In the lab, MgCuP (Pnma) shows a = 6.532, b = 3.835, c = 7.17 Å (X-ray diffraction, on the paper's own axes). At the r²SCAN level, orthorhombic magnesium copper phosphide (MgCuP) (space group Pnma) shows an a-axis length of 6.484 angstrom, a b of 3.818 angstrom and a c of 7.091 angstrom.
According to LDA, orthorhombic Hf2ZrCN2 (space group Imm2) (under -1% of biaxial strain in the (001) plane (on the ordered crystal's own axes)) has an a-axis length of 3.170 angstrom, a b of 4.474 angstrom and a c of 9.681 angstrom.
At the PBEsol level, orthorhombic Lu-La-In-Ga compound Lu2LaIn5Ga4 (space group Pmm2) shows an a-axis length of 4.405 angstrom, a b of 4.466 angstrom and a c of 13.26 angstrom.
According to r²SCAN, rhombohedral indium gallium antimonide (In3GaSb4) (space group R3m) has an a-axis length of 4.565 angstrom and a c of 44.80 angstrom.
According to r²SCAN, monoclinic lanthanum yttrium tantalum oxide (LaYTa2O8) (space group C2) has an a-axis length of 7.114 angstrom, a b of 11.22 angstrom and a c of 5.106 angstrom.
According to PBEsol, monoclinic GeSi2C2Sn (space group Cm) has an a-axis length of 11.40 angstrom, a b of 3.435 angstrom, a c of 5.063 angstrom, a D_calc of 4.997 g cm⁻³, a mean nearest-neighbour distance of 2.018 angstrom and a lattice angle β of the conventional cell of 114.5 °.
According to PBE, Al3PAs2 (space group Imm2) has an a-axis length of 3.998 angstrom, a b of 11.99 angstrom and a c of 5.652 angstrom.
At the LDA level, InTe (space group I4/mmm) (under +1% of biaxial strain in the (001) plane) shows an a-axis length of 4.341 angstrom and a c of 6.073 angstrom.
According to PBEsol, a Zr_Ti center (site 1 of 3) in rhombohedral Ti5CN4 (space group R-3m) (20% Zr) has an a-axis length of 3.039 angstrom, a c of 37.26 angstrom, an average bond length at the dopant site (6 nearest neighbors) of 2.232 angstrom and a per-atom volume change ΔV/V_0 of 5.431 %.
According to PBE, P substituting for Sn (10-fold site) in Au2CdHfSn2 (space group R3m) (1 in 8) has an a-axis length of 4.554 angstrom, a c of 23.69 angstrom, an average bond length at the dopant site (10 nearest neighbors) of 3.129 angstrom and a per-atom volume change ΔV/V_0 of 0.113 %.
As measured, CuHgSBr (Pmma) has a = 10.009, b = 4.138, c = 9.184 Å (diffraction, on the paper's own axes). According to PBE, orthorhombic CuHgSBr (space group Pmma) has an a-axis length of 10.12 angstrom, a b of 4.118 angstrom and a c of 9.644 angstrom.
At the PBE level, Fe3Co (space group Cmmm) shows an a-axis length of 2.837 angstrom, a b of 4.029 angstrom, a c of 8.048 angstrom, a D_calc of 8.175 g cm⁻³, a mean nearest-neighbour distance of 2.453 angstrom and a closest atom–atom distance of 2.449 angstrom.
According to PBE, an Al_Sn center in beta-Sn (space group I41/amd) (12.5% Al) has an a-axis length of 5.860 angstrom, a c of 3.164 angstrom, an average bond length at the dopant site (6 nearest neighbors) of 2.966 angstrom and a per-atom volume change ΔV/V_0 of -4.334 %.
At the PBE+D3(BJ) level, a Sn_Bi center in skippenite (Bi2Se2Te) (1 in 14) shows an a-axis length of 4.221 angstrom, a c of 29.04 angstrom, an average bond length at the dopant site (6 nearest neighbors) of 3.001 angstrom and a per-atom volume change ΔV/V_0 of -0.882 %.
At the PBE level, Si substituting for In (site 1 of 5) in In5AlN6 (space group P3m1) (1 in 15) shows an a-axis length of 3.471 angstrom, a c of 16.98 angstrom, an average bond length at the dopant site (4 nearest neighbors) of 1.802 angstrom and a per-atom volume change ΔV/V_0 of -2.649 %.
At the PBEsol level, a Sb_Ge center in monoclinic SnGe2SiO8 (space group C2) (1 in 4) shows an a-axis length of 6.885 angstrom, a b of 7.109 angstrom, a c of 7.802 angstrom, an average bond length at the dopant site (4 nearest neighbors) of 1.986 angstrom and a per-atom volume change ΔV/V_0 of 4.148 %.
According to LDA, As substituting for S in marcasite FeS2 (space group Pnnm) (1 in 16) has an a-axis length of 4.395 angstrom, a b of 5.338 angstrom, a c of 3.316 angstrom, an average bond length at the dopant site (4 nearest neighbors) of 2.285 angstrom and a per-atom volume change ΔV/V_0 of 1.315 %.
According to PBE, trigonal Pb3GeSi3C5 (space group P3m1) has an a-axis length of 3.560 angstrom and a c of 17.80 angstrom.
Measurements on CeFeSi (P4/nmm) find a = 4.062, c = 6.752 Å (tetragonal, X-ray diffraction). According to PBE, CeFeSi (space group P4/nmm) has an a-axis length of 4.044 angstrom, a c of 6.688 angstrom, a D_calc of 6.805 g cm⁻³, a mean nearest-neighbour distance of 2.528 angstrom and a closest atom–atom distance of 2.342 angstrom.
At the PBE level, Sn substituting for Sb in GaAlAsSb (space group Pmm2) (under -3% of biaxial strain in the (001) plane ({001} on the underlying tetragonal axes), 1 in 8) shows an a-axis length of 4.103 angstrom, a b of 4.110 angstrom, a c of 6.173 angstrom, an average bond length at the dopant site (4 nearest neighbors) of 2.618 angstrom and a per-atom volume change ΔV/V_0 of 0.471 %.
At the r²SCAN level, rhombohedral titanium tungsten boride (TiW2B6) (space group R-3m) shows an a-axis length of 5.250 angstrom and a c of 9.801 angstrom.
At the PBE level, Cu3Zn3P4 (space group P-43m) shows an a-axis length of 5.524 angstrom.
At the PBE level, In4NP2Sb (space group P-4m2) shows an a-axis length of 4.184 angstrom and a c of 11.66 angstrom.
At the PBEsol level, Sr2TiSnO6 (space group I4/m) shows an a-axis length of 5.577 angstrom, a c of 8.024 angstrom, a D_calc of 5.825 g cm⁻³, a mean nearest-neighbour distance of 2.089 angstrom and a closest atom–atom distance of 1.952 angstrom.
According to PBE, monoclinic tantalum niobium nitride (TaNbN) (space group Cm) has an a-axis length of 5.313 angstrom, a b of 9.203 angstrom and a c of 4.974 angstrom.
According to r²SCAN, N substituting for B (9-fold site) in Ta3B4 (space group Immm) (1 in 20) has an a-axis length of 3.129 angstrom, a b of 3.257 angstrom, a c of 14.27 angstrom, an average bond length at the dopant site (2 nearest neighbors) of 2.057 angstrom and a per-atom volume change ΔV/V_0 of 0.793 %.
At the PBE level, a Ga_Li center in trigonal Li-In compound LiIn2 (space group P-3m1) (25% Ga) shows an a-axis length of 3.341 angstrom, a c of 7.343 angstrom, an average bond length at the dopant site (12 nearest neighbors) of 3.193 angstrom and a per-atom volume change ΔV/V_0 of 1.553 %.
According to PBEsol, TiNb3Al2C2 (space group P3m1) has an a-axis length of 3.067 angstrom and a c of 13.84 angstrom.
Experimentally, KAlSiO4 (P31c) has a = 5.167, c = 8.725 Å (P31c kalsilite, single crystal, 298 K, single-crystal XRD). According to r²SCAN, KAlSiO4 (space group P31c) has an a-axis length of 5.151 angstrom and a c of 8.775 angstrom.
According to PBE+D3(BJ), a Bi_Se center (site 2 of 3) in trigonal Mo2Se3Te (space group P3m1) (1 in 12) has an a-axis length of 3.346 angstrom, a c of 13.04 angstrom, an average bond length at the dopant site (3 nearest neighbors) of 2.843 angstrom and a per-atom volume change ΔV/V_0 of 1.536 %.
According to PBEsol, CdHgSSe (space group R3m) (under -3% of biaxial strain in the (0001) plane (on the ordered crystal's own axes)) has an a-axis length of 4.110 angstrom and a c of 21.30 angstrom.
According to r²SCAN, O substituting for F in alpha-quartz BeF2 (space group P3121) (16.7% O) has an a-axis length of 4.654 angstrom, a c of 5.133 angstrom and an average bond length at the dopant site (2 nearest neighbors) of 1.606 angstrom.